DFT results

Crystal  Space group  System  Method  Remark  Result  measured
In5AlAs4Sb2  P1  Sn dopant on a Sb site (Sn_Sb) (next to 1 Al and 3 In), 1 in 4  r²SCAN+SOC  -  calculated E_gap (HOMO-LUMO) 0.000 eV  -
TiFeAs  P-62m  -  hybrid DFT (HSE06)  -  enthalpy of formation -0.3 eV per atom  -
In2Ga4Te3S3  Cm  two-dimensional (2D) nanosheet, 1 layer  HSE06+D3(BJ)  -  calculated minimum direct band gap 2.237 eV; hole conductivity effective mass (directional harmonic mean) 0.270 m0  -
Ru4Zn2GaGe  P4/mmm  neutral Ge vacancy (V_Ge), 32-atom cell, from the pure elements  SevenNet-0 (machine-learned potential)  -  E_form 3.7 eV  -
TaMo6  R-3  -  DFT (r2SCAN)  -  average volume per atom 16 Å³/atom  -
LaIr  P63/mmc  -  DFT (r2SCAN)  -  enthalpy of formation -0.8 eV per atom  -
PdCuAl2  Fm-3m  -  hybrid DFT (HSE06)  doubtful: it includes the strain energy of another functional's geometry  enthalpy of formation -0.7 eV per atom  -
Sc6Sn2O  P-3m1  (0001) face, 10.2 Å film  DFT-PBEsol  -  surface energy per unit area 1.4 J m-2  -
MnBi2Te4  P-1  -  DFT (LDA)  not the ground state  max. atomic spin moment m_s 4.031 μ_B  MnBi2Te4 (R-3m): ordered moment = 4.04 μB (for Mn, 10 K, neutron powder diffraction)
CoNi3Al3  Imm2  (100) face, 6.6 Å film  DFT-PBEsol  -  surface energy per unit area 2.1 J m-2  -
D019 La3Al  -  (0001) face, 8.1 Å film  DFT (r2SCAN)  -  DOS within ~0.2 eV of E_F 1.145 states/eV per atom  -
Co3IrSb4P4  P1  -  sX-LDA  doubtful: it includes the strain energy of another functional's geometry  energy relative to the composition-weighted average of IrSbP and CoSbP in their P21/c forms 16.70 meV/atom  -
Hf2ZrSnSe8  P2/m  -  optB88-vdW  -  DOS within ~0.4 eV of E_F 0.217 states/eV per atom  -
PdAu2Zn5  C2/m  In substituting for Pd, 1 in 4  DFT (r2SCAN)  -  lattice constant a 6.101 Å; lattice constant b 5.906 Å; cell length c 7.400 Å; average nearest-neighbor distance at the 14-coordinate dopant site 2.952 Å; per-atom volume change ΔV/V_0 2.489 %  -
Bi5SbSe3Te6  -  neutral Se-on-Te antisite defect (Se_Te) (site 4 of 6) in a sheet, 30-atom cell  DFT (r2SCAN)  doubtful  electron affinity χ 4.8 eV  -
GeBi2Se4  R-3m  two-dimensional (2D) nanosheet, 2 layers  rVV10  -  valence band maximum below the vacuum level 5.6 eV  -